1. TiCuZnIn [#47]: HSE (remark: doubtful: it relaxed to a cell whose proportions differ from the given one's by over 8%) transverse wave speed cT in a polycrystalline solid 2.494 km/s, θD from elastic constants 327.7 K
2. CdI2-type ZrTe2, [11-20] axis strained uniaxially by +3%: HSE06+D3(BJ) atomic volume 28.3 A^3/atom
3. TiPd2Cu [#139], in the HfPd2Cu lattice: HISS+SOC calculated bandgap 0.00 eV
4. Ba2CuNiGe6 [#38], under 8 GPa pressure: HSE atomic volume 18.9 A^3/atom
5. Cu2InAlTeSe3 [#1]: GGA-PBEsol atomic volume 23.9 A^3/atom
6. Ba2ZnO2ClBr [I4mm]: SevenNet-l3i5+D3(BJ) (machine-learned potential) elastic stiffness c44 19.59 GPa, νH 0.284, longitudinal wave velocity of the polycrystalline aggregate 3.899 km/s, transverse wave speed cT in a polycrystalline solid 2.143 km/s, θD from elastic constants 256.4 K
7. CuAlSeTe [#9]: r²SCAN+SOC atomic volume 24.4 A^3/atom
8. Zn3Al2S5Se [#146], (0001)-plane biaxial strain: -1%: r²SCAN strain energy 1.410 meV per atom, average of the two in-plane principal stresses (tension taken as positive) -1.082 GPa
9. A7 Sb, (10-10)-plane biaxial strain: -1.5%: HSE12s (remark: without LO-TO splitting) top zone-centre optical mode 167 cm⁻¹ [lab value: unstrained Sb (rhombohedral beta-phase (grey arsenic type), R-3m): highest zone-centre phonon 149.2 cm⁻¹ (Raman spectroscopy)]
10. CuAgHgGeSe3Te [#1]: r²SCAN+SOC density of states within about 0.4 eV of the Fermi energy 0.110 states/eV per atom
11. TiMoCSi [#25]: vdW-DF2 calculated bandgap 0.00 eV
12. MgCdTeS [#8]: r²SCAN0 calculated bandgap 3.06 eV
13. Ti3CoIr2Al6 [#65], under 20 GPa pressure: r²SCAN longest Ir–neighbour distance in the first coordination sphere 2.825 Å, volume strain εV -9.905 %
14. IrPd3Cu4 [#123]: GGA-PBEsol elastic stiffness c33 219.4 GPa, elastic stiffness c44 103.7 GPa, νH 0.364, longitudinal wave velocity of the polycrystalline aggregate 4.820 km/s, transverse wave speed cT in a polycrystalline solid 2.228 km/s, θD from elastic constants 318.1 K
15. WTaS2Se2 [#187]: MS-PBEl (remark: doubtful: it includes the strain energy of another functional's geometry) E_form -0.67 eV atom⁻¹
16. Mg6TiO8 [Fm-3m]: MS1 atomic volume 10.1 A^3/atom